{"formula": "α-V2O5", "case": "at 0.5 GPa", "xc": "HSE03", "calculated bandgap energy [eV]": 2.98, "observed": "V2O5 (orthorhombic layered (Pmmn)) at ambient pressure: optical gap 2.3 eV (single crystal, 300 K, transmission EELS)"}
{"formula": "tetragonal ordered HfGe0.5Si0.5O4", "sg": "I-4", "case": "+3% biaxial strain in the (110) plane", "xc": "HSE06@PBE", "calculated bandgap energy [eV]": 6.03}
{"formula": "rhombohedral InSbSe3", "sg": "R3m", "case": "+0.75% biaxial strain in the (0001) plane", "xc": "HSEsol", "calculated bandgap energy [eV]": 0.76, "observed": "unstrained InSbSe3 (Pnma): band gap 0.92 eV (optical measurement)"}
{"formula": "tetragonal WSe3", "sg": "P-421m", "xc": "HSE06@PBE", "calculated bandgap energy [eV]": 1.42}
{"formula": "orthorhombic P", "sg": "Cmce", "xc": "DFT-LDA", "calculated bandgap energy [eV]": 0.00, "observed": "band gap 0.3 eV (orthorhombic layered black phosphorus, electrical measurements)"}
{"formula": "orthorhombic Ag2S", "sg": "Cmcm", "case": "-3% uniaxial strain along [100]", "xc": "GGA-PBE", "calculated bandgap energy [eV]": 1.05, "observed": "unstrained Ag2S (P21/c): band gap 1.06 eV"}
{"formula": "trigonal Y3ScIn4Al4N12", "sg": "P3m1", "xc": "HSE06 hybrid DFT", "calculated bandgap energy [eV]": 2.68}
{"formula": "cubic La2CuZrS6", "sg": "Fm-3m", "xc": "GGA-PBE", "calculated bandgap energy [eV]": 0.00}
{"formula": "BSb", "sg": "F-43m", "xc": "HSE06 hybrid DFT", "calculated bandgap energy [eV]": 1.28}
{"formula": "orthorhombic CdVO3", "sg": "Cmcm", "case": "started as Cmcm", "xc": "LDA+U", "calculated bandgap energy [eV]": 1.15}
{"formula": "hexagonal K3Cl2Br", "sg": "P-6m2", "xc": "HSE06@PBE", "calculated bandgap energy [eV]": 5.43}
{"formula": "cubic Cs2RbBiF6", "sg": "Fm-3m", "xc": "MS2", "calculated bandgap energy [eV]": 4.97}